First-principles data

orthorhombic B3PAs2 (space group Imm2, no. 44), +1.6% biaxial strain in the (100) plane by r2SCAN -> lattice constant a 3.311 Å, lattice constant b 10.13 Å, lattice constant c 4.777 Å, density 4.420 g/cm³, mean distance to the nearest neighbour 2.015 Å, shortest distance from As to its first shell of neighbours 2.068 Å
rhombohedral W3Mo3Co7 (space group R3m, no. 160), +2% uniaxial strain along [0001] by PBEsol -> lattice constant a 4.666 Å, lattice constant c 25.79 Å, density 12.82 g/cm³, mean distance to the nearest neighbour 2.472 Å, shortest distance from Mo to its first shell of neighbours 2.654 Å, longest distance from Mo to its first shell of neighbours 3.003 Å
monoclinic Ta2N2PCl (space group Pc, no. 7), -1% biaxial strain in the (010) plane by PBE -> lattice constant a 5.951 Å, lattice constant b 5.364 Å, lattice constant c 5.508 Å, density 8.817 g/cm³, mean distance to the nearest neighbour 2.220 Å, shortest distance from P to its first shell of neighbours 2.520 Å
rhombohedral Sb (space group R-3m, no. 166), +0.5% uniaxial strain along [11-20] by PBE -> lattice constant a 4.377 Å, lattice constant c 11.47 Å, density 6.353 g/cm³, mean distance to the nearest neighbour 2.952 Å, shortest distance from Sb to its first shell of neighbours 2.952 Å, longest distance from Sb to its first shell of neighbours 2.958 Å; vs expt.: unstrained Sb (A7, R-3m): a = 4.299, c = 11.251 Å (293 K); unstrained Sb (α, R-3m): density 6.68 g/cm³
rhombohedral Pb3Ge3WO12 (space group R3, no. 146), +1% biaxial strain in the (0001) plane by PBEsol -> lattice constant a 11.52 Å, lattice constant c 8.580 Å, density 6.139 g/cm³, mean distance to the nearest neighbour 1.859 Å, shortest distance from Pb to its first shell of neighbours 2.374 Å, longest distance from Pb to its first shell of neighbours 2.437 Å
orthorhombic Bi2Al4O9 (space group Pbam, no. 55), +1% biaxial strain in the (001) plane by PBEsol -> lattice constant a 7.768 Å, lattice constant b 8.231 Å, lattice constant c 5.681 Å, density 6.125 g/cm³, mean distance to the nearest neighbour 1.861 Å, shortest distance from O to its first shell of neighbours 1.751 Å; vs expt.: Bi2Al4O9 (Pbam): a = 7.713, b = 8.114, c = 5.691 Å (diffraction, on the paper's own axes); unstrained Bi2Al4O9 (Pbam): density 6220 kg/m³, or 6.22 g/cm³
monoclinic Ca2CoTaO6 (space group P2_1/m, no. 11) by PBE+U -> lattice constant a 5.479 Å, lattice constant b 7.667 Å, lattice constant c 5.659 Å, β of the conventional cell 90.30 °
monoclinic Hf2ZrTiSi4 (space group Pm, no. 6) by r2SCAN -> lattice constant a 5.198 Å, lattice constant b 3.740 Å, lattice constant c 6.830 Å, density 7.609 g/cm³, mean distance to the nearest neighbour 2.557 Å, β of the conventional cell 90.54 °
PdSe2O5 (space group C2/c), -3% biaxial strain in the (010) plane by rev-vdW-DF2 -> lattice constant a 11.76 Å, lattice constant b 5.776 Å, lattice constant c 6.873 Å, density 5.142 g/cm³, mean distance to the nearest neighbour 1.775 Å, shortest distance from Se to its first shell of neighbours 1.718 Å; vs expt.: PdSe2O5 (C2/c): a = 12.198, b = 5.55, c = 7.2 Å (193 K, X-ray diffraction, on the paper's own axes)
cubic ordered BaTe0.75Se0.25 (space group Pm-3m, no. 221) by PBEsol -> lattice constant a 6.863 Å, density 5.194 g/cm³, mean distance to the nearest neighbour 3.431 Å
Zn2SSe (space group P3m1) by PBE -> lattice constant a 3.948 Å, lattice constant c 12.94 Å, density 4.597 g/cm³, mean distance to the nearest neighbour 2.398 Å, shortest distance from Se to its first shell of neighbours 2.447 Å, longest distance from Se to its first shell of neighbours 2.487 Å
rhombohedral CrSnNbO6 (space group R3, no. 146) by PBE+U -> lattice constant a 10.28 Å, lattice constant c 12.09 Å
monoclinic Ho2FeSi2 (space group C2/m, no. 12) by PBE -> lattice constant a 10.44 Å, lattice constant b 4.124 Å, lattice constant c 9.915 Å, β of the conventional cell 119.3 °
orthorhombic YSc7N8 (space group Cmmm, no. 65) by PBEsol -> lattice constant a 6.399 Å, lattice constant b 9.048 Å, lattice constant c 6.404 Å, density 4.619 g/cm³, mean distance to the nearest neighbour 2.232 Å
orthorhombic CrFeNi2 (space group Pmmm, no. 47), +1.6% biaxial strain in the (001) plane by PBE -> lattice constant a 2.554 Å, lattice constant b 3.694 Å, lattice constant c 4.930 Å, density 8.042 g/cm³, mean distance to the nearest neighbour 2.461 Å, shortest distance from Ni to its first shell of neighbours 2.456 Å
orthorhombic Ba10InAl10Bi (space group Pmm2, no. 25) by r2SCAN -> lattice constant a 6.074 Å, lattice constant b 11.28 Å, lattice constant c 10.55 Å, density 4.519 g/cm³, mean distance to the nearest neighbour 3.177 Å
monoclinic Co4HfZrSi4 (space group C2/m, no. 12) by PBEsol -> lattice constant a 10.27 Å, lattice constant b 3.705 Å, lattice constant c 7.406 Å, density 7.806 g/cm³, mean distance to the nearest neighbour 2.350 Å, β of the conventional cell 111.1 °
monoclinic InGa2AlP4 (space group Pm, no. 6), +1% biaxial strain in the (010) plane by PBE -> lattice constant a 6.948 Å, lattice constant b 3.949 Å, lattice constant c 6.958 Å, density 3.737 g/cm³, mean distance to the nearest neighbour 2.415 Å, shortest distance from Al to its first shell of neighbours 2.376 Å
epsilon-Cu3Sn (space group Pmmn, no. 59), +1.5% biaxial strain in the (001) plane by LDA -> lattice constant a 4.271 Å, lattice constant b 5.467 Å, lattice constant c 4.636 Å, density 9.490 g/cm³, mean distance to the nearest neighbour 2.570 Å, shortest distance from Cu to its first shell of neighbours 2.536 Å; vs expt.: Cu3Sn (Pmmn): a = 4.32, b = 5.49, c = 4.74 Å (diffraction, on the paper's own axes); unstrained Cu3Sn (orthorhombic Cu3Ti type, Pmmn): density 8.9 g/cm³
Ag2CdHgAs2S6 (space group P1) by r2SCAN -> lattice constant a 6.594 Å, lattice constant b 6.595 Å, lattice constant c 7.802 Å, density 5.325 g/cm³, mean distance to the nearest neighbour 2.349 Å
monoclinic B3NPAs (space group Cm, no. 8), at 5 GPa by PBEsol -> lattice constant a 15.79 Å, lattice constant b 3.050 Å, lattice constant c 5.302 Å, density 4.199 g/cm³, mean distance to the nearest neighbour 1.739 Å, shortest distance from As to its first shell of neighbours 1.906 Å
tetragonal PbCuTiO4 (space group I4mm, no. 107) by rev-vdW-DF2 -> lattice constant a 3.670 Å, lattice constant c 12.88 Å, density 7.327 g/cm³, mean distance to the nearest neighbour 2.029 Å
trigonal ordered Hf0.5Zr0.5S2 (space group P-3m1, no. 164), +1.2% biaxial strain in the (0001) plane by PBE+D3(BJ) -> lattice constant a 3.660 Å, lattice constant c 22.83 Å, density 4.991 g/cm³, mean distance to the nearest neighbour 2.555 Å, shortest distance from Zr to its first shell of neighbours 2.562 Å, longest distance from Zr to its first shell of neighbours 2.562 Å
hexagonal WO3 (space group P6/mmm), at 20 GPa by PBE -> lattice constant a 7.194 Å, lattice constant c 3.737 Å, density 6.895 g/cm³, mean distance to the nearest neighbour 1.871 Å, shortest distance from W to its first shell of neighbours 1.869 Å, longest distance from W to its first shell of neighbours 1.873 Å; vs expt.: WO3 (P21/c) at ambient pressure: density 7.16 g/cm³ (specific gravity); WO3 (P6/mmm) at ambient pressure: a = 7.298, c = 3.899 Å (powder, diffraction)